First-principles data

Formula  Space group  Case  Functional  Remark  Result
ThSbSe2  #164  -  HSE  -  calculated band gap Eg 1.05 eV
Ag2CoSe2 (silver cobalt selenide)  #72  -  r²SCAN  -  cell volume per atom 19.8 Å^3/atom
PrRu2In2B (praseodymium ruthenium indium boride)  #123  -  GGA-PBE  -  crystal density 8.60 g cm⁻³; energy above the convex hull of competing phases 76 meV per atom; DOS at EF 0.40 per eV per atom
Mn3(NH3)Se3  #11  -  r2SCAN+rVV10  -  ΔEf -0.68 eV per atom
AcCl3 (actinium chloride)  #176  -  r²SCAN  -  ΔEf -2.89 eV per atom
ilmenite-type MnSnO3  #148  -  a Pourbaix diagram (r2SCAN+rVV10, with tabulated energies of ions and oxides)  -  highest atomic fraction in aqueous or gaseous species (excluding O and H atoms) at pH 0 over the potential range 1.23 to 1.8 V 50 %; V(O-containing solid products)/V(parent) at maximum ΔG_pbx over 1.23 to 1.8 V, pH 0 0.6; maximum Pourbaix decomposition energy at pH 0 from 1.23 to 1.8 V 0.58 eV per atom
Na2Mn2As2O7(AsO4)  #1  -  r2SCAN+U  -  crystal density 3.75 g cm⁻³; energy above the convex hull of competing phases 28 meV per atom
CsCo2F7 (cesium cobalt fluoride)  #51  -  r2SCAN+U  -  maximum atomic magnetic moment μ_max 3.08 μB; magnetization 0.00 T; magnetic energy difference ΔE = E_other − EFM (lowest-energy other order) -152 meV per magnetic atom
TlTaO4 (thallium tantalum oxide)  #88  -  HSE06+D3  -  ΔEf -1.90 eV per atom
Ag2SnTe3 (silver tin telluride)  #44  -  r²SCAN  -  ΔEf -0.16 eV per atom
Co3NiH (cobalt nickel hydride)  #221  -  GGA-PBEsol  -  maximum atomic magnetic moment μ_max 1.37 μB; magnetization 1.35 T; abs((N_↑ − N_↓)/(N_↑ + N_↓)) at EF 64 %; magnetic energy difference ΔE = E_other − EFM (lowest-energy other order) 105 meV per magnetic atom
Zr8H9  R32  -  r²SCAN  the magnetic order is undecided  magnetization M 0.07 Bohr magnetons per atom
RaMnO2 (radium manganese oxide)  #63  -  r2SCAN+rVV10  -  crystal density 7.49 g cm⁻³; energy above the convex hull of competing phases 27 meV per atom; cohesive energy per atom 5.07 eV per atom
BaCaSb (barium calcium antimonide)  #139  element: F  r2SCAN+rVV10  -  average binding energy Eb of F in the voids of the host lattice 6.08 eV per atom; ΔV/V0 on F insertion -4.0 %; incorporated F content x (atoms/f.u.) 0.5; energy above competing phases after full F insertion 18 meV per atom; average binding energy of inserted F 6.08 eV
TlCoCl3  P63/mmc  -  r2SCAN+U  -  maximum atomic magnetic moment μ_max 2.66 μB; magnetization 0.00 T; magnetic energy difference ΔE = E_other − EFM (lowest-energy other order) -9.2 meV per magnetic atom
Be3H4ClF  #1  -  HSE  -  ΔEf -0.84 eV per atom